Ca2NH [P-3m1], (10-10) surface, 15.0 Å film
functional: GGA-PBEsol
ionization energy: 1.99 eV

YPt5 [P6/mmm]
functional: GGA-PBEsol
density of states N(E) averaged over approximately EF ± 0.4 eV: 0.655 states/eV per atom

Nb3InN4 [Pm-3m]
functional: GGA-PBEsol
bulk modulus B0: 277 GPa

orthorhombic Lu2YN3 [Immm], (010)-oriented surface, 7.2 Å thick film
functional: GGA-PBEsol
remark: doubtful: it includes the strain energy of another functional's geometry
surface energy σ: 1.39 J/m^2

orthorhombic Mn3Co3Sn2 [Amm2], point defect Ti_Mn (site 1 of 2), 16.7% Ti doping
functional: r²SCAN
remark: doubtful
density of states N(E) averaged over approximately EF ± 0.4 eV: 0.638 states/eV per atom
spin polarisation near the Fermi level: -37.85 %
net spin magnetic moment per cell: 25.72 μ_B
largest on-site spin moment: 3.370 μ_B

GaTe, neutral Ga-on-Te antisite in a sheet, 36-atom cell
functional: HSE
calculated max. energy gap near EF: 0.963 eV
calculated HOMO-LUMO energy gap ΔEHL: 0.162 eV
largest on-site spin moment: 0.157 μ_B

La8O4Se3S5 [P1]
functional: GGA-PBEsol
density: 5.761 g/cm3
average nearest-neighbor distance: 2.593 angstrom
unit cell dimension a: 7.181 angstrom
unit-cell parameter b: 7.304 angstrom
c lattice constant: 8.726 angstrom
mean separation ⟨d⟩ between selenium and its 4 closest neighbors: 2.986 angstrom

Co, (0001) film, about 14 Å thick, with Ag for the outermost Co
functional: r²SCAN
magnetization M: 1.28 μ_B/atom

rhombohedral TlGaSeTe [R3m], sheet, 1-layer
functional: DFT-LDA
density of states N(E) averaged over approximately EF ± 0.2 eV: 0.112 states/eV per atom

Cu
functional: GGA-PBEsol
bulk modulus B0: 169 GPa
experiment: bulk modulus 137 GPa

half-Heusler VCoSb
functional: GGA-PBEsol
unit cell dimension a: 5.746 angstrom
experiment: a = 5.772 Å (polycrystal, 93.01% dense, X-ray diffraction)

rhombohedral HfZrC2 [R-3m]
functional: AM05
density of states N(E) averaged over approximately EF ± 0.4 eV: 0.141 states/eV per atom

orthorhombic Ga3Al2P4As [Imm2]
functional: GGA-PBE
unit cell dimension a: 3.929 angstrom
unit-cell parameter b: 19.62 angstrom
c lattice constant: 5.549 angstrom

trigonal Mg2Hg2Se3Te [P3m1], point defect As_Te, sublattice concentration 1/4
functional: GGA-PBE
remark: doubtful: the moment doesn't fit the electron count, so bands are partly filled on this k-mesh
net spin magnetic moment per cell: 0.556 μ_B
largest on-site spin moment: 0.124 μ_B

FeCo3 [P-6m2], Pt substituting for Fe, 1 in 9
functional: GGA-PBEsol
density of states N(E) averaged over approximately EF ± 0.4 eV: 1.160 states/eV per atom
spin polarisation near the Fermi level: -31.21 %
net spin magnetic moment per cell: 60.72 μ_B
largest on-site spin moment: 2.195 μ_B

orthorhombic Hf4CN2 [Cmme], neutral point defect V_Hf (next to 4 N), supercell of 28 atoms
functional: GGA-PBEsol
average displacement of first-nearest-neighbor atoms away from the defect site: 0.073 angstrom
largest displacement of a host atom: 0.092 angstrom